DFT results

## w-aluminium nitride, keeping the GaN lattice
PBEsol results
calculated band gap: 3.69 eV
lab value: unstrained AlN (P63mc): band gap 6.23 eV (300 K)

## CdSn3O4, sheet, +2% uniaxial strain in its plane, at right angles to a shortest lattice vector
PBEsol results
calculated band gap: 1.79 eV

## CuInSiO4 (I212121), at 3 GPa
AM05 results
calculated band gap: 0.00 eV

## β-Sn3N4 (P63/m)
LDA results
remark: doubtful
calculated band gap: 0.26 eV
lab value: Sn3N4 (Fd-3m): band gap 1.6 eV (powder, soft X-ray absorption and emission spectroscopy)